[PBEsol] HfZrN2 (Fdd2): heat of formation = -1.94 eV atom⁻¹
[PBEsol] Mo4AlSe8 (F-43m): heat of formation = -0.66 eV atom⁻¹
[PBE] Ba2SnTiO6 (P4mm): heat of formation = -2.64 eV atom⁻¹
[r2SCAN+D3(BJ)] Rb5CuSe3 (P-62m) (remark: doubtful: it includes the strain energy of another functional's geometry): heat of formation = -0.99 eV atom⁻¹
[r2SCAN] 27R-SiC: heat of formation = -0.35 eV atom⁻¹; vs experiment: SiC (phase not stated): formation enthalpy -15 kcal/mol (298 K)
[SevenNet-l3i5 (machine-learned potential)] ZrHf3Si2Ge2 (Pm): heat of formation = -0.77 eV atom⁻¹
[MS2] Al4P3As (Pm) (remark: doubtful: it includes the strain energy of another functional's geometry): heat of formation = -0.72 eV atom⁻¹
[rev-vdW-DF2] BP (P-6m2): heat of formation = -0.02 eV atom⁻¹; vs experiment: BP (cubic, F-43m): formation enthalpy -115.5 kJ/mol, or -0.5985 eV/atom (298 K)
[r2SCAN+rVV10] 1T-MoTe2 (remark: doubtful: it includes the strain energy of another functional's geometry): heat of formation = -0.11 eV atom⁻¹; vs experiment: MoTe2 (P21/m): formation enthalpy -84 kJ/mol (powder, 298.15 K, quoted from O'Hare and Hope)
[PBE+U] Cs2Mn3SiF12 (R-3m): heat of formation = -3.19 eV atom⁻¹
[optB88-vdW] rock-salt SrO (Fm-3m): heat of formation = -3.25 eV atom⁻¹; vs experiment: formation enthalpy -592 kJ/mol (298 K, Kubaschewski thermochemical tables)
[PBEsol] MoTiN2 (R-3m): heat of formation = -1.12 eV atom⁻¹
[PBEsol] KLiTa2O6 (R32): heat of formation = -2.71 eV atom⁻¹
[PBE+D3] Ga2Al2PSb3 (Pm): heat of formation = -0.20 eV atom⁻¹
[PET-OMAD-S (machine-learned potential)] MgAgAuSn (F-43m): heat of formation = -0.23 eV atom⁻¹
[SevenNet-l3i5+D3(BJ) (machine-learned potential)] Mg2TiHfO6 (R3): heat of formation = -3.14 eV atom⁻¹